{"compound": "double perovskite La2CoRuO6", "method": "r2SCAN+U", "volume [Å³ per atom]": 13}
{"compound": "K3Hg2SbO6", "space_group": "C2/m", "method": "r²SCAN", "volume [Å³ per atom]": 16}
{"compound": "Ni(NH3)6(I3)2", "space_group": "C2/c", "method": "r2SCAN+U+rVV10", "volume [Å³ per atom]": 15}
{"compound": "Nb6CP2", "space_group": "C2/m", "method": "r²SCAN", "volume [Å³ per atom]": 15}
{"compound": "PdPt3", "space_group": "I4/mmm", "method": "r²SCAN", "volume [Å³ per atom]": 15}
{"compound": "KSrIrO3", "space_group": "C2/m", "method": "r²SCAN", "volume [Å³ per atom]": 16}
{"compound": "Ag8GeS6", "space_group": "Pmn2_1", "method": "r²SCAN", "volume [Å³ per atom]": 20, "experiment": "Ag8GeS6 (Pna21): volume 19.99 Å³/atom (diffraction)"}
{"compound": "Ta5Cu4Si4", "space_group": "I4/m", "method": "r²SCAN", "volume [Å³ per atom]": 14}
{"compound": "BaLaPt2", "space_group": "R-3m", "method": "r²SCAN", "volume [Å³ per atom]": 30}
{"compound": "Ba4Cr2US9", "space_group": "P321", "method": "r2SCAN+rVV10", "volume [Å³ per atom]": 25}
{"compound": "Mg2MnIr5B2", "space_group": "P4/mbm", "method": "r²SCAN", "volume [Å³ per atom]": 13}
{"compound": "PdAuTe4", "space_group": "C2/m", "method": "r2SCAN+rVV10", "volume [Å³ per atom]": 25}
{"compound": "LaRh2Ir", "space_group": "R-3m", "method": "r²SCAN", "volume [Å³ per atom]": 18}
{"compound": "RhPtCu", "space_group": "P3m1", "method": "r²SCAN", "volume [Å³ per atom]": 14}
{"compound": "Al2S2ICl", "space_group": "Cm", "method": "r2SCAN+rVV10", "volume [Å³ per atom]": 28}
{"compound": "Ba6IrAg", "space_group": "P-31c", "method": "r²SCAN", "volume [Å³ per atom]": 52}
{"compound": "Ta4Rh5As5", "space_group": "I-4", "method": "r²SCAN", "volume [Å³ per atom]": 18}
{"compound": "VPd9In2", "space_group": "P4/mmm", "method": "r²SCAN", "volume [Å³ per atom]": 15}
{"compound": "CaYIn4O8", "space_group": "R3m", "method": "r²SCAN", "volume [Å³ per atom]": 15}
{"compound": "SrSnSe2", "space_group": "Pmn2_1", "method": "r2SCAN+rVV10", "volume [Å³ per atom]": 29}
{"compound": "Ti3NbIn", "space_group": "Cmcm", "method": "r²SCAN", "volume [Å³ per atom]": 18}
{"compound": "Sc4RuCu2Al", "space_group": "R-3m", "method": "r²SCAN", "volume [Å³ per atom]": 17}
{"compound": "Na2BePH", "space_group": "P2_1/m", "method": "r²SCAN", "volume [Å³ per atom]": 16}
{"compound": "MgCd5P2Cl6", "space_group": "P-3m1", "method": "r2SCAN+rVV10", "volume [Å³ per atom]": 25}
{"compound": "Ti2FeRh5", "space_group": "Pbam", "method": "r²SCAN", "volume [Å³ per atom]": 14}
{"compound": "Pu3GeC", "space_group": "P6_3/mmc", "method": "r²SCAN", "volume [Å³ per atom]": 21}
{"compound": "TaNbRhPt", "space_group": "Pmmm", "method": "r²SCAN", "volume [Å³ per atom]": 16}
{"compound": "La2Ge5", "space_group": "Cmmm", "method": "r²SCAN", "volume [Å³ per atom]": 24}
{"compound": "Y2TiPt2In3", "space_group": "Amm2", "method": "r²SCAN", "volume [Å³ per atom]": 22}
{"compound": "SrGaTeO5", "space_group": "C2/c", "method": "r²SCAN", "volume [Å³ per atom]": 14}
{"compound": "Sc2ZrAu6", "space_group": "C2/m", "method": "r²SCAN", "volume [Å³ per atom]": 19}
{"compound": "CoSCl", "space_group": "C2/m", "method": "r2SCAN+rVV10", "volume [Å³ per atom]": 18}